Simulation summary

Compound	Space group	Case	experiment	Functional	Result
Cu2HgI4	#111	Hg_I⁰ defect, calculated in a cell of 28 atoms	Cu2HgI4 (I-42m): band gap = 1.96 eV (film, optical measurement)	BLYP	calculated maximum gap around the Fermi energy 0.541 eV; calculated gap between the highest occupied and lowest unoccupied levels 0.000 eV
BaScAuSe3	P21/m	neutral Au-on-Sc antisite, 24-atom cell	-	HSE06	calculated maximum gap around the Fermi energy 0.447 eV